First-principles data

Calculations on orthorhombic BaSrZnP2 [No. 36] with PBE0 yield a computed energy gap of 1.97 eV. With HSE06, we obtain for triclinic CuAg3Zn2Si2S8 [No. 1] (ε_[010] = +2%, uniaxial) a computed energy gap of 2.54 eV. With M06-2X, we obtain for rhombohedral In2Al5P3As4 [No. 160] (at 4 GPa) a computed energy gap of 3.58 eV. With HSE03, we obtain for TaNi2B4 [Immm] (at 3 GPa) a computed energy gap of 0.00 eV. With PBE0@PBE, we obtain for Ga2AlP3 [Cm] (+2% biaxial strain in the (010) plane) a computed energy gap of 2.65 eV. Calculations on rhombohedral RbNdO2 [No. 166] with OFR2 yield a computed energy gap of 0.00 eV. With HSE06+D3, we obtain for monoclinic tetradecafluoropentacene (C22F14) [No. 14] (-1% biaxial strain parallel to (010)) a computed energy gap of 1.14 eV. When C22F14 (P21/c) is measured, the optical gap is 1.78 eV (film, spectroscopic ellipsometry). Calculations on cubic zinc monoselenide (shear strain of +2.4% between the [110] and [001] directions) with WC yield a computed energy gap of 1.25 eV. Experimentally, unstrained ZnSe (zincblende, F-43m) has a band gap of 2.67 eV.